Simulation summary

crystal  symmetry  system  theory  remark  result  experiment
CdHgZnTe3  Imm2, No. 44  -  PET-OMat-S (machine-learned potential)  -  VRH shear modulus G 15.62 GPa; Hill Young's modulus E_H 40.96 GPa; Hill-averaged Poisson ratio 0.311; longitudinal sound velocity v_l (polycrystalline) 3.039 km/s; aggregate shear-wave velocity V_S 1.591 km/s; θ_D^el 163.3 K  -
Ni2Cu3  R-3m  -  GGA-PBEsol  doubtful  highest spin magnetic moment among all atomic sites 0.174 μB  -
InAl2P2As(010) surface  Imm2, No. 44  12.0 Å film  r2SCAN+D3(BJ)  -  EA 4.40 eV  -
InPS4  I-4, No. 82  S_i^{×}, 30-atom cell  HSE  -  calculated max. energy gap near E_F 2.725 eV; calculated electronic gap between occupied and empty levels 2.725 eV  undoped InPS4 (I-4): band gap 3.44 eV
PbTi3O8  Cmmm, No. 65  V_Ti^{×} (site 1 of 2), 24-atom cell, from the pure elements  GGA-PBE  doubtful: it includes the strain energy of another functional's geometry  defect formation energy 14.78 eV  -
In2AlN3  Cmc21, No. 36  V_Al^{×}, 24-atom cell, from the pure elements  PET-OMat-S (machine-learned potential)  -  defect formation energy 8.63 eV  -
Al4GeO8(001) surface  C2/m, No. 12  22.8 Å film  r²SCAN  -  EA 4.40 eV  -
In2GaSe2S  Cm, No. 8  2D sheet, 2 layers  PBEsol+D3  -  calculated E_g 1.24 eV  -
TaNbP4(010) surface  Cm, No. 8  4.9 Å film  PET-MAD-S 1.6 (machine-learned potential)  -  γ_surf 2.11 J m⁻²  -
Cd2HgS2Se  Cm  (010) surface, 6.2 Å film  GGA-PBE  -  calculated minimum direct band gap 1.606 eV  -
PdNi  Pmmn, No. 59  -  vdW-DF-cx  -  electronic density of states near the Fermi level (within about 0.2 eV) 1.677 states/eV per atom; near-E_F spin polarization -80.28 %; highest spin magnetic moment among all atomic sites 0.793 μB  -
TiSnSi2O8  P3m1, No. 156  -  MACE-MPA-0 (machine-learned potential)  -  highest zone-center phonon frequency of the computed cell 1159 cm⁻¹  -
Cd2NF  R-3m  neutral Cd vacancy, 28-atom cell  GGA-PBEsol  -  mean radial shift ⟨Δr⟩ of the defect's first neighbours (negative if inward) 0.280 Å; largest displacement magnitude among host-lattice atoms 0.364 Å  -
TiTaNbC3  Pm  neutral Ti vacancy (site 2 of 2), 24-atom cell  r²SCAN  -  electronic density of states near the Fermi level (within about 0.4 eV) 0.244 states/eV per atom  -
TiP-type hafnium phosphide  -  -  r²SCAN  -  electronic density of states near the Fermi level (within about 0.2 eV) 0.255 states/eV per atom  -
TiMo  Cmmm, No. 65  -  GGA-PBE  -  V/N 16.1 Å^3/atom  -
Pb4C3Ge  P-4m2, No. 115  -  r²SCAN  doubtful  electronic density of states near the Fermi level (within about 0.4 eV) 0.190 states/eV per atom  -
W2S3Te  P3m1, No. 156  S_W^{×} (next to 3 S and 3 Te), 24-atom cell, from the pure elements  PBE+D3(BJ)  -  defect formation energy 3.96 eV  -
Cu3Zn2Pd  P-3m1, No. 164  -  GGA-PBE  -  electronic density of states near the Fermi level (within about 0.4 eV) 0.308 states/eV per atom  -
SrHg(110) surface  Pm-3m, No. 221  14.2 Å film  PET-OMAD-S (machine-learned potential)  -  γ_surf 0.44 J m⁻²  -
HfZrTa2O8  I-4  -  GGA-PBE  doubtful: it includes the strain energy of another functional's geometry  ΔH_f -2.91 eV/atom  -
rock-salt LiCl  Fm-3m  -  PBE+D3(BJ)  -  calculated minimum direct band gap 6.281 eV  band gap 9.5 eV (NaCl structure, approximate value)
cupric oxide  -  (101) slab, about 8 Å thick, with Se for the outermost O  GGA-PBEsol  -  average nearest-neighbor distance ⟨d_NN⟩ 1.967 Å; thickness between the outermost atoms 7.952 Å; separation between a replacement atom and the closest atom in the rest of the thin film 2.245 Å  -
β-brass (CuZn)  Pm-3m  (110) surface, 12.4 Å film  GGA-PBEsol  -  vacuum work function 4.75 eV  -